First-principles data

DFT (PBE) predicts that Ga$_2$NP (P3m1) (ε$_{biax}$ = +2% in the (0001) plane) has a lattice constant a of 3.625 Å, a lattice constant c of 5.855 Å, a density of 4.597 g/cm³, a mean distance to the nearest neighbour of 2.105 Å, a shortest distance from Ga to its first shell of neighbours of 1.980 Å and a longest distance from Ga to its first shell of neighbours of 2.384 Å.
PBE+D3(BJ) predicts that VAsCl (P3m1) (+2% biaxial strain in the (0001) plane) has a lattice constant a of 3.245 Å, a lattice constant c of 17.59 Å, a density of 5.010 g/cm³, a mean distance to the nearest neighbour of 2.433 Å, a shortest distance from V to its first shell of neighbours of 2.401 Å and a longest distance from V to its first shell of neighbours of 2.508 Å.
PBE+D3(BJ) predicts that TaMo$_3$S$_5$Te$_3$ (Pm) (ε$_{biax}$ = -3.6% in the (001) plane) has a lattice constant a of 5.527 Å, a lattice constant b of 3.099 Å, a lattice constant c of 13.25 Å, a density of 7.404 g/cm³, a mean distance to the nearest neighbour of 2.476 Å and a shortest distance from Ta to its first shell of neighbours of 2.385 Å.
DFT (r2SCAN) gives AgAsSe$_2$ (R$\bar{3}$m) (at 1.5 GPa) a lattice constant a of 3.870 Å, a lattice constant c of 19.43 Å, a density of 6.734 g/cm³, a mean distance to the nearest neighbour of 2.737 Å, a shortest distance from As to its first shell of neighbours of 2.714 Å and a longest distance from As to its first shell of neighbours of 2.714 Å. Experiment gives AgAsSe2 (R-3m) at ambient pressure a = 3.915, c = 20.376 Å (diffraction).